Simulation summary

1. TiVPtS6 [Cm], -3% biaxial strain in the (010) plane, other dimensions held: r2SCAN+D3(BJ) highest spin magnetic moment among all atomic sites 1.168 μB, strain energy 13.30 meV per atom, direction-averaged in-plane stress σ_ip (positive for tension) -3.966 GPa
2. Sc3ZnC [Cmcm, orthorhombic], on the lattice of Sc3ZnO: PBEsol calculated band gap E_g 0.00 eV
3. V3Ru2Fe [P4/mmm, tetragonal], at 12 GPa: PBEsol a-axis length 2.909 Å, lattice constant c 8.566 Å, calculated density 9.412 g/cm3, mean nearest-neighbour distance 2.487 Å, average first-shell bond length around the V site 2.627 Å
4. C2H5O3Re [P21/c, monoclinic], at 4.5 GPa: rVV10 mean atomic volume 8.9 Å³/atom [experiment: C2H5O3Re (P21/c) at ambient pressure: volume 11.16 Å³/atom (150 K, diffraction)]
5. Lu3In5 [Cmmm, orthorhombic]: LDA (remark: doubtful: it includes the strain energy of another functional's geometry) formation energy per atom -0.42 eV/atom
6. Ti4CrFe3 [P4/mmm, tetragonal]: PET-OMat-S (machine-learned potential) wavenumber of the lowest-lying optical phonon at the Brillouin zone centre (negative if imaginary) 90.75 cm-1
7. Cd4SnO5 [I4/mmm]: r2SCAN electronic DOS in a window of about ±0.2 eV centered on the Fermi energy 0.070 states/eV per atom
8. Pd6Te [R-3m, rhombohedral]: SCAN electronic DOS in a window of about ±0.2 eV centered on the Fermi energy 0.649 states/eV per atom
9. IrRu7 [Fm-3m]: SevenNet-0 (machine-learned potential) (remark: without LO-TO splitting) highest Γ-point phonon frequency 165 cm-1
10. V5Ru4Ni [P4/mmm, tetragonal]: PET-OMat-S (machine-learned potential) wavenumber of the lowest-lying optical phonon at the Brillouin zone centre (negative if imaginary) 64.90 cm-1
11. ZrIrZn5 [P4/mmm, tetragonal]: HSE06 calculated band gap E_g 0.00 eV
12. NpI3 [P63/m]: PBEsol (remark: not the ground state) mean atomic volume 35.8 Å³/atom
13. TiWPt2Al4 [Pmm2, orthorhombic], -3% biaxial strain in the (001) plane, other dimensions held: PBEsol electronic DOS in a window of about ±0.2 eV centered on the Fermi energy 0.495 states/eV per atom, strain energy 36.44 meV per atom, direction-averaged in-plane stress σ_ip (positive for tension) -13.89 GPa
14. LuPO4 [I41/amd, tetragonal], on the lattice of LuSbO4: HSE06 calculated band gap E_g 5.90 eV
15. Au2InBS4 [I-4, tetragonal]: HSE06 formation energy per atom -0.25 eV/atom
16. FeCl2, 2D sheet, on the lattice of CuCl2: PBEsol net spin moment 1.33 μB/atom
17. Ba3BiAs4 [Immm, orthorhombic], +0.75% uniaxial strain along [001]: rVV10 electronic DOS in a window of about ±0.2 eV centered on the Fermi energy 0.408 states/eV per atom, strain energy 0.258 meV per atom, σ (uniaxial, tension positive) 0.324 GPa
18. CO2 [Pbcn, orthorhombic], at 6 GPa: G0W0+BSE E_b^exc of the direct-exciton ground state 3.886 eV, n_BSE(589 nm) 1.556 [experiment: CO2 (solid, Pa-3) at ambient pressure: refractive index 1.41 (at 589 nm)]
19. trirutile Ta2VO6, +1% biaxial strain in the (001) plane: r2SCAN (remark: not the ground state) mean atomic volume 11.7 Å³/atom [experiment: unstrained Ta2VO6 (P42/mnm): volume 11.05 Å³/atom (diffraction)]
20. C10H18Br2N4S2Sn [P-1, triclinic]: r2SCAN+D3(BJ) a-axis length 6.948 Å, unit cell dimension b 7.255 Å, lattice constant c 8.602 Å, calculated density 2.155 g/cm3, mean nearest-neighbour distance 1.216 Å, min. Br–1NN distance 2.358 Å [experiment: a = 8.641, b = 7.236, c = 7.337 Å (293 K, X-ray diffraction, on the paper's own axes)]
21. Mo3S2Te4 [P3m1, trigonal]: LDA mean atomic volume 22.0 Å³/atom
22. Cd2Zn2SSe3 [P3m1, trigonal]: PET-OMAD-S (machine-learned potential) K_0 58 GPa
23. TaWSi3C5 [P3m1, trigonal]: r2SCAN+rVV10 (remark: doubtful: it includes the strain energy of another functional's geometry) formation energy per atom -0.03 eV/atom
24. GdF3 [P63/m, hexagonal]: OFR2 highest spin magnetic moment among all atomic sites 6.664 μB
25. Ba2Ag4Sn3P [P-4m2, tetragonal], +1.5% shear strain between [110] and [001]: PBEsol electronic DOS in a window of about ±0.2 eV centered on the Fermi energy 0.431 states/eV per atom, strain energy 0.276 meV per atom, shearing stress (τ) 0.242 GPa
26. D019 MoIr3: HSE06 (remark: doubtful) electronic DOS in a window of about ±0.2 eV centered on the Fermi energy 0.482 states/eV per atom
27. BiHf5N4 [C2/m, monoclinic]: PET-OMat-S (machine-learned potential) formation energy per atom -1.19 eV/atom
28. SnTiPtSe6 [P-31c, trigonal]: rSCAN (remark: doubtful: it includes the strain energy of another functional's geometry) formation energy per atom -0.66 eV/atom
29. Al2SbBi [R-3m, rhombohedral]: HSE06 formation energy per atom 0.09 eV/atom
30. TaWIrPt5 [Amm2]: r2SCAN+rVV10 electronic DOS in a window of about ±0.2 eV centered on the Fermi energy 0.577 states/eV per atom
31. Ga2Al2Te5Se [P1, triclinic]: r2SCAN hole eff. mass (directional harmonic avg.) 0.397 mₑ
32. Y2Mn3FeSi4 [P-4m2, tetragonal]: SevenNet-l3i5 (machine-learned potential) formation energy per atom -0.67 eV/atom